Computed values

Q: What does r2SCAN+rVV10 give for monoclinic potassium hexachlorostannate?
A: The net spin moment is 0.00 Bohr magnetons per atom.

Task: estimate the r²SCAN result for CaMgN4Si2 (space group Pc, no. 7).
Answer: net spin moment 0.00 Bohr magnetons per atom

Q: What does r²SCAN give for Cs2AgSbI6 (space group Fm-3m)?
A: The net spin moment is 0.00 Bohr magnetons per atom.

Q: What does r²SCAN give for Ca2BeSi3 (space group P6/mmm)?
A: The net spin moment is 0.00 Bohr magnetons per atom.

Q: What does r2SCAN+D4 give for Br3Lu2O3Sb (space group C2/m, no. 12)?
A: The net spin moment is 0.00 Bohr magnetons per atom.

Q: What does r2SCAN+U give for La3NiO8SrZn (space group Cm, no. 8)?
A: The net spin moment is 0.00 Bohr magnetons per atom.

Task: estimate the r²SCAN result for LuO3Yb (space group R3c, no. 161).
Answer: net spin moment 0.20 Bohr magnetons per atom

Q: What does r2SCAN+U+rVV10 give for F8MnTa (space group Cmmm, no. 65) (remark: the magnetic order is undecided)?
A: The net spin moment is 0.00 Bohr magnetons per atom.

Task: estimate the r²SCAN result for B2 FeV.
Answer: net spin moment 0.40 Bohr magnetons per atom
When it is measured, the net moment is 0.41 μB/atom (roughly).

Q: What does GGA-PBE give for Ba2F6OTi (space group Cc, no. 9)?
A: The net spin moment is 0.00 Bohr magnetons per atom.

Q: What does r²SCAN give for B2Ca3N4 (space group C2/m, no. 12)?
A: The net spin moment is 0.00 Bohr magnetons per atom.

Task: estimate the r²SCAN result for AcAuTe (space group Pnma).
Answer: net spin moment 0.00 Bohr magnetons per atom

Q: What does GGA-PBE give for Cs2NaO4Ru (space group P-1, no. 2)?
A: The net spin moment is 0.12 Bohr magnetons per atom.

Q: What does r²SCAN give for Rb2NaAu7 (space group P3m1)?
A: The net spin moment is 0.00 Bohr magnetons per atom.

Task: estimate the r2SCAN+U result for MnO6TbW (space group P1, no. 1) (remark: 4f moments left out).
Answer: net spin moment 0.00 Bohr magnetons per atom

Q: What does r²SCAN give for Sc2Bi (space group P4/nmm)?
A: The net spin moment is 0.16 Bohr magnetons per atom.

Task: estimate the r2SCAN+U result for CdF6V (space group R-3, no. 148) (remark: the magnetic order is undecided).
Answer: net spin moment 0.12 Bohr magnetons per atom

Task: estimate the r²SCAN result for Cu4Ge4Ho3 (space group Immm, no. 71) (remark: 4f moments left out).
Answer: net spin moment 0.00 Bohr magnetons per atom

Q: What does rev-vdW-DF2 give for Li2ZrN2 (space group P-3m1)?
A: The net spin moment is 0.00 Bohr magnetons per atom.

Q: What does r²SCAN give for LiMoO6V (space group Cm, no. 8)?
A: The net spin moment is 0.00 Bohr magnetons per atom.

Q: What does GGA-PBE give for La2O5Pd2 (space group P4_2/m, no. 84)?
A: The net spin moment is 0.00 Bohr magnetons per atom.

Q: What does r2SCAN+rVV10 give for LaMgPd (space group P-62m)?
A: The net spin moment is 0.00 Bohr magnetons per atom.

Task: estimate the GGA-PBE result for GeLi2Sc (space group Fm-3m, no. 225).
Answer: net spin moment 0.00 Bohr magnetons per atom

Task: estimate the r2SCAN+rVV10 result for Mn2Se4Zr (space group Cmmm, no. 65).
Answer: net spin moment 0.00 Bohr magnetons per atom

Q: What does r2SCAN+D4 give for tungsten trioxide (space group R3, no. 146)?
A: The net spin moment is 0.00 Bohr magnetons per atom.

Q: What does r²SCAN give for BaLa2Mn4Si4 (space group I4/mmm)?
A: The net spin moment is 0.00 Bohr magnetons per atom.

Q: What does r²SCAN give for BeCuMg (space group Cmcm, no. 63)?
A: The net spin moment is 0.00 Bohr magnetons per atom.

Task: estimate the r2SCAN+rVV10 result for FeGaK2O4 (space group I-4, no. 82).
Answer: net spin moment 0.00 Bohr magnetons per atom

Task: estimate the r²SCAN result for cesium hexafluorostannate (space group P-3m1, no. 164).
Answer: net spin moment 0.00 Bohr magnetons per atom

Task: estimate the GGA-PBE result for AgLiSc2 (space group Fm-3m, no. 225).
Answer: net spin moment 0.00 Bohr magnetons per atom

Task: estimate the r2SCAN+U result for sodium tetrachloroferrate (space group P2_12_12_1, no. 19).
Answer: net spin moment 0.00 Bohr magnetons per atom

Q: What does GGA-PBE give for Mg2STe (space group P4_12_12, no. 92)?
A: The net spin moment is 0.00 Bohr magnetons per atom.